compound  space group  system  functional  remark  result  measured
RbTiPBr₂  P6̄m2  (112̄0) slab, 8.4 Å film  GGA-PBE  doubtful: it includes the strain energy of another functional's geometry  E_surf -0.16 J/m²  -
PtSeTe  P3m1  neutral antisite Te on the Se sublattice (TeSe), 27-atom cell, from the pure elements  PBE+D3(BJ)  -  formation enthalpy 0.13 eV  -
orthorhombic La₂Ti₂O₇  Cmc2₁  neutral La-site vacancy (VLa) (7-fold site), 44-atom cell  GGA-PBE  doubtful  calculated largest gap near E_F 2.466 eV  La2Ti2O7 (P21): optical gap = 4.05 eV (from a Tauc plot, at an unstated temperature, by diffuse reflectance, on a powder)
NbSiC₂  P6₃mc  neutral Si-site vacancy (VSi), 32-atom cell  GGA-PBE  -  density of states N(E) averaged over approximately E_F ± 0.4 eV 0.383 states/eV per atom  -
Cd₄Hg₂SeSTe₄  C2  -  r²SCAN  -  average distance between S and its 4 nearest neighbours 2.610 Å; average distance between Se and its 4 nearest neighbours 2.712 Å  -
B2NP  R3m  -  GGA-PBEsol  -  calculated smallest direct gap 1.279 eV  -
IrPt₂Ni₅Si₄  P3m1  Ag on the Ni site (AgNi) (next to 4 Ni, 3 Pt and 3 Si), 20% Ag  GGA-PBE  -  lattice constant a 3.961 Å; cell parameter along the c axis 11.68 Å; avg. dopant–NN distance (10 neighbors) 2.746 Å; atomic volume change ΔΩ/Ω_0 4.005 %  -
Fe₂ZrSi₂  I4/mmm  (100) slab, 5.7 Å film  GGA-PBE  doubtful  E_vac − E_F 4.62 eV  -